First-principles data

When C1b AgAsMg is calculated with HSEsol, the V/N is 20 Å³/atom. In the lab, it shows a volume of 20.25 Å³/atom (diffraction).

We ran r2SCAN meta-GGA on La₅N₁₀V₃ in P4mm and found that its mass density is 6.54 g/cm^3, its energy above the lowest-energy combination of other phases is 49 meV/atom, its cohesive energy per atom is 5.97 eV atom⁻¹ and its density of states at the Fermi level is 0.12 per eV per atom.